Simulation summary

crystal & symmetry & system & functional & result & measured \\
\hline
SrPbZrTiO6 & I-4 & - & LDA & E_form -3.20 eV/atom & - \\
Ga2S2Te & I4_1md, No. 109 & - & HSE06@PBE & computed lowest direct band-gap energy E_dir 3.029 eV & - \\
hexagonal Laves phase NbFe2 & - & nonmagnetic calculation & PBE & lattice parameter a 4.763 Å; cell length c 7.773 Å; ρ_calc 8.900 g/cc; mean nearest-neighbour distance 2.487 Å & NbFe2 (P63/mmc): a = 4.843, c = 7.9 Å (300 K, powder XRD) \\
ZrOs2 & P6_3/mmc, No. 194 & - & PBEsol & electronic density of states near the Fermi level (within about 0.4 eV) 0.889 states/eV per atom & - \\